| crystal | space group | case | method | theoretical bandgap energy [eV] | measured |
|---|---|---|---|---|---|
| In3Al2P4As | Imm2 | (010) surface, 4.1 Å film | hybrid DFT (HSE06) | 2.3 | - |
| LiK$_{5}$Sb$_{2}$ | R$\bar{3}$m | - | DFT (r2SCAN) | 1.1 | - |
| InPtZr(1 1 0) surface | F$\bar{4}$3m | 11.2 Å film | DFT (r2SCAN) | 0.0 | - |
| AlCoRh$_{2}$ | - | (11-20) film, about 8 Å thick | DFT-PBEsol | 0.0 | - |
| Ta2Mo3 | P4/mmm | (001) surface, 8.0 Å film | HSE12s | 0.0 | - |
| Ni$_{3}$Pt(10$\bar{1}$0) surface | R$\bar{3}$m | 5.3 Å film | DFT-PBEsol | 0.0 | - |
| Hf5AlPb2 | I4/mcm | (101) surface, 7.4 Å film | hybrid DFT (HSE06) | 0.0 | - |
| Fe$_{2}$MoV(1 1 0) surface | P4/mmm | 7.7 Å film | optB86b-vdW | 0.0 | - |
| Ga$_{4}$CoRu$_{2}$Sc(11$\bar{2}$0) surface | R$\bar{3}$m | 8.5 Å film | hybrid DFT (HSE06) | 0.0 | - |
| Rh$_{4}$RuHf$_{5}$ | - | (110) film, about 9 Å thick | hybrid DFT (HSE06) | 0.0 | - |
| Mo$_{2}$ZrSe$_{4}$Te$_{2}$ | Cm | - | HSE06+D3(BJ) | 0.0 | - |
| Ga$_{2}$Te$_{5}$ | C2/m | sheet, 2 layers | r2SCAN+D3(BJ) | 0.9 | Ga2Te5 (I4/m): smallest direct gap 1.36 eV (film, optical absorption corrected for scattering) |
| PbCO$_{2}$Cl(1 1 0) surface | C2/m | 8.3 Å film | HSE12s | 4.6 | - |
| YNbN2O | Ima2 | - | DFT-PBEsol | 1.2 | - |
| Mn$_{2}$CaNP(1 0 0) surface | Cmcm | 7.1 Å film | BEEF-vdW | 0.0 | - |
| ZnCuBa$_{2}$ | P6$_{3}$/mmc | - | HISS | 0.0 | - |
| Ga$_{6}$InCd$_{2}$Zn$_{3}$Sr$_{3}$ | C2 | - | SOGGA11 | 0.0 | - |
| MoCs$_{2}$OBr$_{5}$ | I4mm | - | HISS | 3.3 | - |
| BaSnS3 | Pnma | - | hybrid DFT (HSE06) | 1.8 | - |
| InMoO$_{4}$(0 1 0) surface | Cmmm | 6.8 Å film | PBEsol+DMFT | 0.0 | - |
| Ti2Nb3Ru5 | - | (100) film, about 13 Å thick ({211} on the underlying cubic axes), with Co for the outermost Ru | HISS | 0.0 | - |
| GaPd$_{2}$Sc(10$\bar{1}$0) surface | P6$_{3}$/mmc | 3.7 Å film | DFT-PBEsol | 0.0 | - |
| Al$_{2}$ScYN$_{4}$(11$\bar{2}$0) surface | R3m | 6.2 Å film | DFT-PBEsol | 1.4 | - |
| PtV$_{3}$N(1 1 0) surface | C2/m | 10.6 Å film | vdW-DF-C09 | 0.0 | - |